compound  space group  case  experiment  functional  remark  result
(110)-oriented V2WRh surface  P4/mmm, #123  4.3 Å thick film  -  HSE  -  electron work function 4.42 eV
Mg2AgAuIn2Te6  P1, #1  -  -  TPSSh  -  theoretical electronic band gap 0.86 eV
CuSiO3  Pmma, #51  Ge at the Cu position (Ge_{Cu}), sublattice concentration 1/6  undoped CuSiO3 (dehydrated dioptase, R-3): band gap 3.52 eV (powder, 300 K, UV-VIS reflectance)  r2SCAN+rVV10  not the ground state  theoretical max. energy gap near EF 1.772 eV; theoretical highest occupied to lowest unoccupied eigenvalue gap 1.281 eV
Ta5RhPt4  P4/mmm  (110) surface, 7.9 Å film  -  AM05  -  electron work function 4.20 eV
(001)-oriented ErTiGe surface  P4/nmm, #129  7.6 Å thick film  -  optPBE-vdW  doubtful  electron work function 2.99 eV
W2CoPt  I4/mmm, #139  neutral W-on-Pt antisite defect (W_{Pt}), supercell size: 36 atoms  -  HSE12s  -  near-Fermi-level density of states (DOS, window half-width ≈ 0.4 eV) 0.423 states/eV per atom
Ti6In6PN2  C2/m, #12  -  -  GGA-PBEsol  -  near-Fermi-level density of states (DOS, window half-width ≈ 0.4 eV) 0.561 states/eV per atom; formation energy referenced to the R-3m phases of Ti2In2N and Ti2In2P 21.55 meV atom⁻¹
(010)-oriented Sr2Ag2Ge surface  C2/c, #15  8.9 Å thick film  -  GGA-PBEsol  -  near-Fermi-level density of states (DOS, window half-width ≈ 0.2 eV) 0.458 states/eV per atom
(100)-oriented Zr2FeSi2 surface  P4/mbm, #127  9.2 Å thick film  -  BEEF-vdW  -  electron work function 3.92 eV
Zr3S2Te4  R3, #146  -  -  rev-vdW-DF2  -  near-Fermi-level density of states (DOS, window half-width ≈ 0.4 eV) 0.305 states/eV per atom
Nb3Al2C  P4132, #213  Se at the C position (Se_{C}), sublattice concentration 1/4  -  MS1  -  substitution energy E_sub 1.40 eV
Co2PtNi2  I4/mmm  (110) surface, 3.6 Å film  -  HSE03  -  theoretical electronic band gap 0.00 eV
(10-10)-oriented Ti6Bi2P surface  P-62m, #189  6.3 Å thick film  -  r²SCAN  -  electron work function 3.92 eV
SrAu2Ge2  Cmme  -  -  GGA-PBEsol  -  near-Fermi-level density of states (DOS, window half-width ≈ 0.4 eV) 0.393 states/eV per atom
MgZn5SSe5  Cm, #8  Li at the Zn position (Li_{Zn}) (site 1 of 5), sublattice concentration 1/15  -  r²SCAN  -  substitution energy E_sub 0.38 eV
CsKS  P4/nmm, #129  -  -  r2SCAN+D3(BJ)  -  hole effective mass (harmonic mean over directions) 1.758 m0
Ta5Ru  C2/m  (100) surface, 9.7 Å film  -  SCAN+rVV10  -  near-Fermi-level density of states (DOS, window half-width ≈ 0.2 eV) 0.929 states/eV per atom
CaCu2Zn2  I4/mmm, #139  neutral Zn monovacancy (V_{Zn}) (5-fold site), supercell size: 30 atoms  -  GGA-PBEsol  -  near-Fermi-level density of states (DOS, window half-width ≈ 0.4 eV) 0.435 states/eV per atom
LaRhSn5  P4/mmm  neutral Rh-on-La antisite, 28-atom cell  -  HSE  -  near-Fermi-level density of states (DOS, window half-width ≈ 0.4 eV) 0.358 states/eV per atom
CaTi2O4  Cmcm, #63  P at the Ti position (P_{Ti}), P doping level: 8.33%  -  r²SCAN  -  near-Fermi-level density of states (DOS, window half-width ≈ 0.4 eV) 0.430 states/eV per atom
Y3Pt2Si3  Cmcm, #63  As at the Si position (As_{Si}) (9-fold site), sublattice concentration 1/18  -  r²SCAN  -  a 4.271 angstrom; b-axis lattice constant 10.33 angstrom; lattice constant c 14.23 angstrom; average distance from the dopant site to its 2 nearest neighbors 2.656 angstrom; change in cell volume per atom 0.177 %
BaCuSi2P3  P21/m, #11  -  -  r²SCAN  -  a 4.556 angstrom; b-axis lattice constant 10.19 angstrom; lattice constant c 6.964 angstrom
InB4PSb4  I-4  neutral Sb vacancy, 30-atom cell, from the pure elements  -  HSE  doubtful: it includes the strain energy of another functional's geometry  formation energy E_f 2.26 eV
(001)-oriented YPt4Ge surface  Pmma, #51  6.8 Å thick film  -  GGA-PBEsol  -  E_surf 1.09 J/m2